YBa2Cu3O7 (Pmmm), +2% uniaxial strain along [100] by r²SCAN → cell parameter a 3.889 Å, unit-cell edge length b 3.847 Å, lattice constant c 11.57 Å, density 6.389 g/cm3, mean nearest-neighbour distance 2.085 Å, shortest Y nearest-neighbour distance 2.396 Å; vs expt.: YBa2Cu3O7 (Pmmm): a = 3.814, b = 3.881, c = 11.639 Å (diffraction, on the paper's own axes); unstrained YBa2Cu3O7 (Pmmm): density 6.38 g/cm³ (300 K, oxygen content 7-y, X-ray density)
MgZnNF (P-6m2) by SevenNet-0 (machine-learned potential) → cell volume per atom 12.4 Å^3/atom
monoclinic SnSiO4 (Cc), -1.5% uniaxial strain along [100], other dimensions held by PBE+D3(BJ) → computed energy band gap 2.84 eV
monoclinic Mg3GeO4 (Cm) by rev-vdW-DF2 → lowest zone-center optical phonon frequency (negative if imaginary) -149.0 cm-1
Ge3C (P-6m2) by GGA-PBE → lowest zone-center optical phonon frequency (negative if imaginary) 51.31 cm-1
tetragonal Ba3Sc2O6 (I4/mmm) by MACE-MPA-0 (machine-learned potential) (remark: without LO-TO splitting) → highest optical phonon frequency at Γ 613 cm-1
rhombohedral MgBi2TiO6 (R-3), +3% biaxial strain in the (0001) plane by GW (G0W0@PBE) → computed energy band gap 3.86 eV
orthorhombic Ca2Ir2O5 (Pbam), on the lattice of Ca2Co2O5 by HSE → computed energy band gap 0.00 eV
GeSi5 (Imm2) by GFN1-xTB (tight binding) → cell volume per atom 22.4 Å^3/atom
orthorhombic Ni2GeSi (Pmc2_1), -3% biaxial strain in the (001) plane by WC → cell volume per atom 12.3 Å^3/atom
tetragonal SnCuO2 (P4mm) by vdW-DF-cx (remark: doubtful: it relaxed to a cell whose proportions differ from the given one's by over 8%) → cell volume per atom 14.3 Å^3/atom
monoclinic La2GaAlO6 (C2/m), +1% biaxial strain in the (001) plane, other dimensions held by SevenNet-0 (machine-learned potential) → strain-induced change in total energy 2.740 meV per atom, mean biaxial stress (tension positive) 3.687 GPa
rhombohedral AlVC2 (R3m) by PET-OMat-S (machine-learned potential) → K0 164 GPa
tetragonal Na2Mg5Sn3 (I4/mmm), +1.5% biaxial strain in the (001) plane by GGA-PBEsol → density of states N(E) averaged over approximately EF ± 0.2 eV 0.317 states/eV per atom, strain-induced change in total energy 0.723 meV per atom, mean biaxial stress (tension positive) 0.323 GPa
tetragonal MoRe2O9 (P4/mmm) by GGA-PBE → E_form -1.76 eV per atom
rhombohedral MgZn3SnO6 (R3m), +1% uniaxial strain along [1-100], other dimensions held by GGA-PBE → computed smallest direct gap 0.201 eV